Nb2W5 (C2/m), +2% uniaxial strain along [100] by MACE-MPA-0 (machine-learned potential) -> energy difference ΔE with respect to the unstrained lattice 5.371 meV atom⁻¹, axial stress under uniaxial loading (tensile positive) 5.072 GPa
rhombohedral C7 Hf2 Ta3 V2 (R3m, #160) by MACE-MPA-0 (machine-learned potential) -> Hill shear modulus 206.1 GPa, Hill-averaged Young's modulus 508.1 GPa, elastic stiffness constant C11 583.3 GPa, elastic stiffness constant C12 171.2 GPa, elastic stiffness constant C13 195.9 GPa, elastic stiffness constant C33 555.4 GPa
trigonal Ba2 S6 Ti1 V1 (P-3m1, #164) by PET-OMat-S (machine-learned potential) -> cell volume per atom 22.7 Å3/atom
tetragonal Ge2 Hf3 (P4/mbm, #127), +1.2% strain applied along the [110] axis by GGA-PBE -> density of states within about 0.2 eV of the Fermi energy 0.693 states/eV per atom
alpha-germanium(II) sulfide by LDA -> cell volume per atom 19.1 Å3/atom [observed: volume = 20.48 Å³/atom (diffraction)]
tetragonal As4 Ba8 H2 O1 (I4/mmm, #139), same cell size and shape as Ba8Sb4OH2 by GGA-PBEsol -> elastic stiffness constant C33 46.29 GPa, elastic stiffness constant C44 10.55 GPa, ν_H 0.317
rhombohedral SiC (carborundum) (R-3m, #166) by PBE+D4 -> bulk modulus K 198 GPa [observed: SiC (phase not stated): bulk modulus = 221 GPa]
trigonal Ag1 Co2 Ni1 (P3m1, #156), uniaxial strain ∥ [0001]: +1%, transverse dimensions constant by GGA-PBEsol -> theoretical bandgap energy 0.00 eV
NaI (Fm-3m), -1.5% uniaxial strain along [111] by MACE-MPA-0 (machine-learned potential) -> softest optical mode frequency at q = 0 (negative if unstable) 99.04 cm-1
hexagonal Mo3 Na1 Se3 (P6_3/m, #176), biaxial ε_∥ = -1%, (11-20) plane by GGA-PBE -> energy difference ΔE with respect to the unstrained lattice 2.069 meV atom⁻¹, average in-plane stress (σ_xx + σ_yy)/2 (tensile > 0) -1.438 GPa
ReC2 (P63/mmc) by PW91 -> density of states within about 0.2 eV of the Fermi energy 0.397 states/eV per atom
cubic CdO (cadmium(II) oxide) (F-43m, #216) by r²SCAN (remark: doubtful: so small a gap may close between the k-points) -> theoretical bandgap energy 0.04 eV [observed: CdO (phase not stated): optical gap = 2.1 eV (table mostly from optical gaps)]
orthorhombic Co1 Nb2 Ru3 Ti2 (Fmmm, #69) by GGA-PBE (remark: doubtful) -> density of states within about 0.2 eV of the Fermi energy 1.116 states/eV per atom
monoclinic Au2 In3 (C2/m, #12), same cell size and shape as Cu2In3 by GGA-PBEsol -> nearest-neighbor distance averaged over all atoms 2.759 Å, average Au-site bond length (6 nearest neighbors) 2.766 Å
SiO2 (Pna21), -1.5% uniaxial strain along [001] by PW91 -> theoretical minimum direct energy gap 6.050 eV [observed: unstrained SiO2 (P42/mnm): optical gap = 8.75 eV (single crystal, 290 K, optical absorption threshold)]
tetragonal C1 N1 Nb1 Zr1 (P4/mmm, #123), biaxial ε_∥ = +0.5%, (001) plane by LDA (VWN) -> density of states within about 0.2 eV of the Fermi energy 0.363 states/eV per atom, mean Fermi speed 7.793 10⁵ m/s
PtPdZn2 (Pmmm), -1% biaxial strain in the (001) plane by WC -> theoretical bandgap energy 0.00 eV
orthorhombic Pb1 Sn1 Te2 (Pmm2, #25) by LDA -> cell volume per atom 31.2 Å3/atom
orthorhombic Ga1 Nb2 O8 Sc1 (C222, #21) by r²SCAN -> cell volume per atom 12.8 Å3/atom
cubic Ga1 Se4 Ta4 Te4 (F-43m, #216) by GGA-PBE -> theoretical bandgap energy 0.00 eV
tetragonal AlTaO4 (aluminium tantalate) (P-4m2, #115) by HSE -> theoretical bandgap energy 4.44 eV
tetragonal Al3 Ta1 Ti2 (P4/mmm, #123) by SevenNet-l3i5 (machine-learned potential) -> Hill shear modulus 30.75 GPa, Hill-averaged Young's modulus 85.27 GPa, elastic stiffness constant C11 176.0 GPa, elastic stiffness constant C12 105.3 GPa, elastic stiffness constant C13 103.0 GPa, elastic stiffness constant C33 154.9 GPa
RhCu2Al3 (Fmm2) by GGA-PBE -> density of states within about 0.2 eV of the Fermi energy 0.295 states/eV per atom
Ba2PbSnO6 (P4/mmm), -1% biaxial strain in the (001) plane by GGA-PBEsol (remark: doubtful) -> density of states within about 0.2 eV of the Fermi energy 0.037 states/eV per atom
tetragonal N2 Ta1 V1 (P4/mmm, #123), external pressure of 5 GPa by GGA-PBEsol -> a-axis lattice constant 3.000 Å, length of lattice vector c 4.231 Å, ρ_calc 11.33 g/cm³, nearest-neighbor distance averaged over all atoms 2.115 Å, shortest Ta–neighbor distance in the first coordination shell 2.115 Å, maximum first-shell bond length around tantalum 2.121 Å
tetragonal MgZrO3 (magnesium zirconium trioxide) (I4/mcm, #140) by SevenNet-0 (machine-learned potential) -> E_form -2.71 eV atom⁻¹
cubic Cu1 Pt1 Sb1 (F-43m, #216) by GGA-PBE -> bulk modulus K 116 GPa
SnSi4Ge5 (I-4), -1% uniaxial strain along [001] by GGA-PBEsol -> hole effective mass (harmonic mean over directions) 0.132 m_e, energy difference ΔE with respect to the unstrained lattice 0.700 meV atom⁻¹, axial stress under uniaxial loading (tensile positive) -0.957 GPa
monoclinic Hf1 O8 Si2 Sn1 (P2, #3), biaxial ε_∥ = +2%, (010) plane by GGA-PBE -> maximum first-shell bond length around silicon 1.939 Å, (010) out-of-plane strain -1.908 %
rhombohedral As1 Ba3 O8 P1 (R3m, #160), uniaxial strain ∥ [0001]: +4.5%, transverse dimensions constant by PET-OMat-S (machine-learned potential) -> energy difference ΔE with respect to the unstrained lattice 10.36 meV atom⁻¹, axial stress under uniaxial loading (tensile positive) 4.075 GPa
orthorhombic HfGeO4 (hafnium germanate) (Cmmm, #65) by GGA-PBE -> E_form -2.45 eV atom⁻¹
trigonal tellurium (P3_121, #152), biaxial ε_∥ = +1%, (0001) plane by PBE+D4 -> softest optical mode frequency at q = 0 (negative if unstable) 81.79 cm-1